In4As3Sb (I-42m, #121) by HSE06 → computed widest gap near the Fermi level 0.227 eV, computed gap between filled and empty levels 0.227 eV
Ga3BP4 (P-4m2), Hg substituting for Ga (site 2 of 2), 1 in 12 by DD-r2SCANH (remark: doubtful) → computed widest gap near the Fermi level 0.553 eV, net spin moment of the cell 1 μB
Zn8SSe7 (Cm, #8), neutral S_Se defect (site 5 of 5), 32-atom cell by PBEsol (remark: doubtful: it relaxed to a cell whose proportions differ from the given one's by over 8%) → computed widest gap near the Fermi level 1.369 eV, computed gap between filled and empty levels 1.369 eV
O1-NiO2 by rVV10+U → computed widest gap near the Fermi level 1.139 eV, computed gap between filled and empty levels 1.139 eV
thortveitite-type In2Ge2O7 (C2/m, #12), Nb_In defect, 1 in 6 by LDA → computed widest gap near the Fermi level 1.926 eV, computed gap between filled and empty levels 0.000 eV; vs experimental value: undoped In2Ge2O7 (C2/m): band gap = 4.43 eV
Zn3GaAlN4 (Cc), neutral N vacancy (site 1 of 4), 36-atom cell by HSE06 → computed widest gap near the Fermi level 1.461 eV, computed gap between filled and empty levels 0.459 eV, net spin moment of the cell 1 μB, largest spin moment on one atom 0.104 μB
Ga3AlAsSb3 (Pmm2, #25), Si_Ga defect (next to 4 Sb), 1 in 12 by HSE06 → computed widest gap near the Fermi level 0.808 eV, computed gap between filled and empty levels 0.000 eV
monoclinic LaVO4, Nb_V defect, 1 in 4 by HSE06 → computed widest gap near the Fermi level 5.251 eV, computed gap between filled and empty levels 5.251 eV; vs experimental value: LaVO4 (P21/c): optical gap = 3.4 eV (roughly, from a Tauc plot that assumes an indirect gap, at room temperature, by diffuse reflectance, on a polycrystal)
Y2HfO5 (C2/c, #15), neutral V_Hf defect, 32-atom cell by HSE06 (remark: doubtful: the cell, or its vacuum, may be too small for this result) → computed widest gap near the Fermi level 3.147 eV, computed gap between filled and empty levels 2.032 eV, net spin moment of the cell 2 μB, largest spin moment on one atom 0.804 μB
CaWO4 (I41/a), Au substituting for W, 1 in 8 by LDA (remark: doubtful) → computed widest gap near the Fermi level 1.280 eV
Cd2Zn2Se3Te (R3m), In substituting for Cd (site 1 of 2), 1 in 8 by HSE06 → computed widest gap near the Fermi level 0.946 eV, computed gap between filled and empty levels 0.000 eV
Pb3O4 (Pbam, #55) by HSE12s → computed widest gap near the Fermi level 2.102 eV, computed gap between filled and empty levels 2.102 eV; vs experimental value: Pb3O4 (P42/mbc): band gap = 2.1 eV (n-type)
Cd2SeTe (Pmn21), I substituting for Te, 25% I by PBEsol → computed widest gap near the Fermi level 0.403 eV, computed gap between filled and empty levels 0.000 eV
AgNCO (P21/m), Ge substituting for C, 1 in 8 by v2-sregTM → computed widest gap near the Fermi level 2.028 eV, computed gap between filled and empty levels 2.028 eV
Zn8S7Se (P-4m2, #115) by HISS → computed widest gap near the Fermi level 3.641 eV, computed gap between filled and empty levels 3.641 eV
Li2AgMnCl6 (P1), neutral Cl vacancy (site 3 of 6), 30-atom cell by HSE12 → computed widest gap near the Fermi level 2.602 eV, computed gap between filled and empty levels 0.496 eV, net spin moment of the cell 13 μB, largest spin moment on one atom 4.578 μB
Cu3PSe4 (Pmn21), I substituting for Se (site 3 of 3), 1 in 16 by LDA → computed widest gap near the Fermi level 0.242 eV, computed gap between filled and empty levels 0.000 eV; vs experimental value: undoped Cu3PSe4 (Pmn21): band gap = 1.4 eV (powder, 295 K, diffuse reflectance)
kesterite-type Cu2ZnGeS4 by evGW@r2SCAN → computed widest gap near the Fermi level 1.506 eV, computed gap between filled and empty levels 1.506 eV; vs experimental value: band gap = 2.07 eV (300 K, optical transmission)
RbP2H3O6 (P-1), Si substituting for P (site 2 of 2), 1 in 4 by r²SCAN → computed widest gap near the Fermi level 4.416 eV, computed gap between filled and empty levels 1.346 eV
Ga3AlNAs3 (Pmm2, #25), neutral O_i defect, 32-atom cell by HISS → computed widest gap near the Fermi level 1.307 eV, computed gap between filled and empty levels 1.307 eV
Sc3InAl2N6 (C2/m, #12) by HSE06 → computed widest gap near the Fermi level 2.436 eV, computed gap between filled and empty levels 2.436 eV
berndtite (SnS2) (P-3m1, #164), Ta_Sn defect, 1 in 9 by r2SCAN50 (remark: doubtful) → computed widest gap near the Fermi level 1.981 eV, net spin moment of the cell 1 μB; vs experimental value: undoped SnS2 (CdI2 type, P-3m1): band gap = 2.22 eV (single crystal, 300 K, indirect, allowed transitions, optical absorption)
NaAgC2N2 (R-3m, #166) by PBE0-1/3 → computed widest gap near the Fermi level 5.133 eV, computed gap between filled and empty levels 5.133 eV
Ac2MnNiO6 (C2/m, #12), Pb_Mn defect, 1 in 4 by HSE06 → computed widest gap near the Fermi level 2.258 eV, computed gap between filled and empty levels 2.258 eV, net spin moment of the cell 17 μB, largest spin moment on one atom 2.869 μB